First-principles data

Task: estimate the r²SCAN result for Bi3Mo2SbO12 (space group P1).
Answer: effective electron mass mn* in the direction of lowest mass 0.88 m0, electron effective mass in the heaviest direction 10.97 m0, interband spacing to the next-higher band at the electron band edge 0.64 eV, minimum CB to CB+1 separation ΔE_min around the CBM 0.52 eV, energy separation between the CBM and the opposite-spin conduction band edge 0.00 eV and hole effective mass in the lightest direction 1.98 m0

Q: What does r²SCAN+U give for La2NiTiO6 (space group P2_1/c)?
A: The fraction of the positive contribution to thermal expansion canceled by modes with negative Grüneisen parameters at 300 K (r2SCAN+U) is 0.00 % and the αV/3 (r2SCAN+U, full QHA, 300 K) is 8.0 ×10⁻⁶ K⁻¹.

Task: estimate the r²SCAN+rVV10 result for LaTh3Sb4 (space group Cmmm).
Answer: net magnetic moment μ 0.00 μB/atom

Q: What does r²SCAN give for Sc3Sn (space group P6_3/mmc)?
A: The mean atomic volume is 22.8 Å³/atom.

Q: What does Boltzmann equation in r²SCAN+rVV10 give for Cd2Sn2Sb3P (space group C2) (remark: without scattering by electrons)?
A: The ratio of largest to smallest principal lattice thermal conductivity at 300 K from the phonon Boltzmann equation at the r²SCAN level is 1.04, the lattice thermal conductivity along the least conductive direction at 300 K (BTE, r2SCAN) is 4.32 W/mK and the direction-averaged lattice contribution to the thermal conductivity at 300 K from Boltzmann transport theory at the r2SCAN level is 4.39 W/mK.

Task: estimate the Meep, on r²SCAN result for Li2Ba3Pb5 (space group P4/mbm).
Answer: WGP ER (λ = 365 nm) 20.4 dB and wire grid polarizer transmission (365 nm) 64 %

Q: What does r²SCAN give for GaSiO3 (space group P1)?
A: The mean atomic volume is 14.9 Å³/atom.

Q: What does r²SCAN+U give for Tl2TiO3 (space group Pnma)?
A: The κL along a at 300 K (BTE, r2SCAN+U) is 0.81 W/mK, the lattice thermal conductivity along the b axis at 300 K (BTE, r2SCAN+U) is 1.53 W/mK, the r²SCAN+U Boltzmann transport lattice thermal conductivity κ_lat along [001] at 300 K is 0.83 W/mK, the largest eigenvalue of κ_lat (r2SCAN+U, phonon BTE, T = 300 K) is 1.53 W/mK, the phonon mean free path at 50% cumulative lattice thermal conductivity at 300 K (BTE, r2SCAN+U) is 5.0 nm and the orientation-averaged κph at 300 K with all elements monoisotopic (Boltzmann transport, r2SCAN with a Hubbard U correction) is 1.06 W/mK.

Q: What does r²SCAN give for RbY3S4 (space group P6_3/mmc)?
A: The ρ is 4.15 g/cc, the energy relative to competing phases is 11 meV/atom, the crystal binding energy relative to isolated atoms is 5.32 eV per atom and the DOS at the Fermi level is 0.33 per eV per atom.

Task: estimate the Boltzmann equation in the hybrid HSE06 result for Gd3GaO6 (space group Cmc2_1) (remark: without scattering by spins).
Answer: κL anisotropy (max/min) at 300 K from the HSE06 phonon BTE 1.65, smallest principal value of the lattice thermal conductivity tensor at 300 K (HSE06) 3.16 W/mK and average lattice thermal conductivity at 300 K from the Boltzmann transport equation (HSE06) 4.14 W/mK
Experimentally, it has a thermal conductivity of 3.2 W/(m K) (polycrystal, 98% dense, 295 K, laser flash).

Task: estimate the r²SCAN, Reuss's bound at 300 K result for Mg2Si2As3P (space group C2).
Answer: bulk modulus (Reuss bound) at 300 K calculated with r²SCAN 66.4 GPa

Task: estimate the r²SCANh result for Bi6MoO12 (space group R-3).
Answer: calculated band gap 2.74 eV

Q: What does r²SCAN give for Zn4SeS3 (space group I-42m)?
A: The B0 is 75 GPa.

Q: What does HSE give for AgCuCdSiTe4 (space group I-4)?
A: The calculated band gap is 1.17 eV.

Q: What does r²SCAN give for Sc2AsS(10-14) surface (space group R-3m)?
A: The γ_surf is 0.66 J/m^2.

Task: estimate the HSE result for FeSb3O7 (space group C222_1).
Answer: calculated band gap 0.46 eV